DFT results

SCAN run on ScMoGa2 (Pmm2), +2% biaxial strain in the (001) plane finished: density of states within about 0.2 eV of the Fermi level = 0.599 states/eV per atom, mean Fermi velocity = 3.407 10⁵ m/s, energy relative to the unstrained cell = 8.574 meV/atom, mean in-plane stress, positive in tension = 3.892 GPa
vdW-DF-C09 run on wurtzite SiGe (P63mc), -1.5% uniaxial strain along [11-20] finished: lowest optical phonon at the zone centre (negative if imaginary) = 60.40 cm⁻¹
optB88-vdW run on CuAu-ordered CuInSe2, +3% uniaxial strain along [001] finished: volume = 26 Å³ per atom; vs experimental value: unstrained CuInSe2 (I-42d): volume 24.29 Å³/atom (diffraction)
PBE run on orthorhombic AuCuSn8 (C222), -0.5% biaxial strain in the (001) plane (remark: doubtful) finished: mean in-plane stress, positive in tension = -0.565 GPa
PET-OMat-S (machine-learned potential) run on CoNiSi2 (P4/mmm), -3.6% biaxial strain in the (100) plane (remark: without LO-TO splitting) finished: highest zone-center phonon = 379 cm⁻¹
optB86b-vdW run on tetragonal PbGa (I-4m2) finished: density of states within about 0.2 eV of the Fermi level = 0.578 states/eV per atom, mean Fermi velocity = 10.32 10⁵ m/s
PBEsol run on WMo3N4 (P2/m), -0.5% uniaxial strain along [010] finished: lattice constant a = 4.911 Å, lattice constant b = 2.821 Å, lattice constant c = 5.670 Å, density = 11.15 g/cm³, mean distance to the nearest neighbour = 2.158 Å, shortest distance from W to its first shell of neighbours = 2.155 Å
PBE+D4 run on rhombohedral As2Te2S (R3m) finished: volume = 24 Å³ per atom
PBEsol run on BiGaTe3, sheet finished: calculated smallest direct gap = 0.217 eV
PBE run on rock-salt LaAs (Fm-3m) finished: volume = 30 Å³ per atom; vs experimental value: volume 29.09 Å³/atom (diffraction)
PET-OMAD-S (machine-learned potential) run on trigonal MoRe (P3m1) finished: lowest optical phonon at the zone centre (negative if imaginary) = 42.88 cm⁻¹
GW (G0W0@PBEsol) run on tetragonal ordered MgS0.25Te0.75 (P-4m2) finished: calculated smallest direct gap = 3.191 eV